First-principles data

1. Li4NH [#88], (1 1 0) facet, film thickness 5.1 Å: DFT-PBEsol valence band maximum below the vacuum level 3.4 eV
2. In2Te5 [I4/m], (100) surface, 12.0 Å film: DFT (r2SCAN) valence band maximum below the vacuum level 5.6 eV
3. Al2PAs [P3m1], (11-20) surface, 11.9 Å film: DFT (r2SCAN) valence band maximum below the vacuum level 5.8 eV
4. Ga3As2P [#119], (1 0 0) facet, film thickness 4.0 Å: DFT (r2SCAN) valence band maximum below the vacuum level 5.5 eV
5. SiGe [#166], (11-20) facet, film thickness: 6.0 Å, termination: H: DFT (LDA) valence band maximum below the vacuum level 4.8 eV
6. CdSiAs2 [#160], (11-20) facet, film thickness 8.3 Å: DFT (LDA) valence band maximum below the vacuum level 5.0 eV
7. alpha-GeSe, 2D slab, 1L nanosheet: HSE06@PBE valence band maximum below the vacuum level 4.7 eV [experiment: GeSe (orthorhombic layered, Pnma): ionisation energy = 5.48 eV (XPS)]
8. B1 CaTe, (1 1 0) facet, film thickness 6.7 Å: PBE+D3(BJ) valence band maximum below the vacuum level 3.9 eV
9. MgCdSe2 [I-42d], (110) surface, 17.0 Å film: DFT-PBEsol valence band maximum below the vacuum level 6.0 eV
10. alpha-NaFeO2-type SrHfN2, (11-20) facet, film thickness 6.6 Å: HSE06@PBE valence band maximum below the vacuum level 3.4 eV
11. InAl3As4 [#8], (0 1 0) facet, film thickness 4.1 Å: HSE06@PBE valence band maximum below the vacuum level 5.9 eV
12. Al2CTe [#160], (11-20) facet, film thickness 3.6 Å: DFT-PBEsol valence band maximum below the vacuum level 5.0 eV